Simulation summary

Mg4 Se3 Te1 (space group No. 215) by GGA-PBEsol → static dielectric constant 7
Cd5 Pb1 S3 Se3 (space group No. 8) by r²SCAN → volume 28 Å³ per atom
Br1 Ge2 I1 P2 Sn2, two-dimensional structure, -0.75% in-plane biaxial strain by HSE → computed smallest direct gap 1.500 eV
B2 Mn2 Pt5 Sc1 (space group No. 127) by GGA-PBE → net magnetic moment 0.0 μB per atom
spinel silicon nitride by PET-MAD-S 1.6+D3(BJ) (machine-learned potential) → energy relative to the P63/m structure 128.9 meV/atom
Al2 Cu1 Rh1 (space group No. 99) by r²SCAN → density of states within about 0.2 eV of the Fermi level 0.416 states/eV per atom, mean Fermi velocity 4.970 10⁵ m/s
NaBiTi₂O₆ (bismuth sodium titanate) (space group No. 146), -0.8% [0001] uniaxial strain by GGA-PBEsol → computed band gap 2.7 eV [experiment: unstrained Bi0.5Na0.5TiO3 (rhombohedral perovskite, R3c): band gap 3.07 eV (powder, UV-vis absorption)]
Cd1 Te4 Zn3 (space group No. 38) by AM05 → computed band gap 1.1 eV
Ge1 Si3 W2 (space group No. 109), +1% [001] uniaxial strain by r²SCAN → mean transverse strain -0.171 %
marcasite-type ruthenium diantimonide by GGA-PBE → density 8.717 g/cm³, mean distance to the nearest neighbour 2.653 Å, lattice constant a 6.025 Å, lattice constant b 6.751 Å, lattice constant c 3.227 Å, mean distance from the Sb site to its 4 nearest neighbours 2.734 Å [experiment: density 9.063 g/cm³ (loellingite, 298 K), a = 5.951, b = 6.674, c = 3.179 Å (X-ray diffraction, on the paper's own axes)]
Mo1 S4 Ta1, two-dimensional structure, using the TaMoSe₄ cell parameters by r2SCAN+rVV10 → work function 6.2 eV
Zn5Ge3O8 (space group Cm), at 1 GPa by rev-vdW-DF2 → volume 12 Å³ per atom
N5 Nb3 Ti2 (space group No. 187), (0001) in-plane biaxial strain of +1.6% by MACE-MPA-0 (machine-learned potential) → volume 11 Å³ per atom
Sr2SnS4 (space group Ama2) by HSE06@PBE → computed band gap 3.4 eV
Nb1 Ni2 Sc1 (space group No. 6) by PET-OMat-S (machine-learned potential) (remark: without LO-TO splitting) → highest zone-center phonon frequency 242 cm⁻¹
B2 N4 Sc1 Y1 (space group No. 8) by LDA → mean electron effective mass 0.77 electron masses
Hf1 O8 Zr3 (space group No. 121), +0.5% [110] uniaxial strain by GGA-PBEsol → computed smallest direct gap 4.107 eV
TaAs2 (space group P6222) by GGA-PBEsol → volume 16 Å³ per atom
GeSb2SeTe3 (space group R3m) by rev-vdW-DF2 → formation energy -0.2 eV per atom
Bi2Se3 (space group Pnma), -1% biaxial strain in the (100) plane by PBE+D3(BJ) → computed smallest direct gap 0.897 eV [experiment: unstrained Bi2Se3 (tetradymite, R-3m): band gap 0.27 eV (298 K)]
MgZnTi2O6 (space group C2/c) by r²SCAN → hole mass (harmonic mean over directions) 3.536 m_e
Hf1 N3 Ti2 (space group No. 164), +1.6% equibiaxial strain in (112̄0), other strain components zero by MACE-MPA-0 (machine-learned potential) → energy relative to the unstrained cell 9.504 meV/atom, mean in-plane stress, positive in tension 8.909 GPa
Al1 P1 Pb2 S6 (space group No. 225) by GGA-PBEsol → density of states within about 0.2 eV of the Fermi level 0.584 states/eV per atom
Mg3 O4 Zn1 (space group No. 221), at p = 10 GPa by rigid-ion Morse (force field) → volume 9 Å³ per atom